{"compound": "beta-zirconium nitride chloride", "method": "r2SCAN+rVV10 with independent particles and HSE06's gap, at 589 nm", "double refraction at 589 nm (if that is longer than the direct-gap wavelength)": 0.143, "refractive index n at 589 nm (below the direct band gap)": 2.39}
{"compound": "NaTlSe", "space_group": "F-43m", "method": "r2SCAN, of the electrons alone, at long wavelengths", "index of refraction": 3.046, "optical anisotropy Δn": 0.000}
{"compound": "tetragonal Bi4Li2Na3", "space_group": "I4/mmm", "method": "r2SCAN+rVV10, from the optical spectrum", "intraband plasma energy ħω_p [eV]": 6.91}
{"compound": "fluorite-type magnesium fluoride", "method": "HSE06", "calculated minimum vertical gap between the valence and conduction bands [eV]": 9.41, "experimental value": "MgF2 (P42/mnm): band gap 12.4 eV (reflectance)"}
{"compound": "monoclinic Ca5Na2I12", "space_group": "C2/m", "method": "DD-r2SCANH with spin-orbit coupling", "offset of the lowest direct gap above the band gap computed with DD-r²SCANH [eV]": 0.07}
{"compound": "tetragonal Ir2RbSb2", "space_group": "I4/mmm", "method": "anisotropic Eliashberg theory in PBEsol", "superconducting critical temperature T_c (anisotropic Migdal–Eliashberg) [K]": 0.2}
{"compound": "orthorhombic GeB4O7", "space_group": "Pmn2_1", "method": "r2SCAN", "calculated minimum vertical gap between the valence and conduction bands [eV]": 5.41}
{"compound": "triclinic TiCa2Si3O10", "space_group": "P-1", "method": "HSE06", "calculated electronic band gap [eV]": 4.75}
{"compound": "hexagonal Ba3RhC3N3", "space_group": "P6_3/m", "method": "Boltzmann equation in r2SCAN", "direction-averaged lattice contribution to the thermal conductivity at 300 K from Boltzmann transport theory at the r2SCAN level [W m-1 K-1]": 1.83}
{"compound": "rhombohedral lithium hexafluorotantalate", "space_group": "R-3", "method": "r2SCAN", "density ρ [g/cm^3]": 4.71, "energy above the convex hull of competing phases [meV/atom]": -75, "cohesive energy [eV/atom]": 5.34}
{"compound": "tetragonal lithium aluminum telluride", "space_group": "I-42d", "method": "r2SCAN+rVV10", "remark": "without LO-TO splitting", "highest phonon wavenumber at q = 0 (without LO–TO splitting) [cm-1]": 343}
{"compound": "orthorhombic scandium oxybromide", "space_group": "Pmmn", "method": "r2SCAN", "ε_inf": 3.82}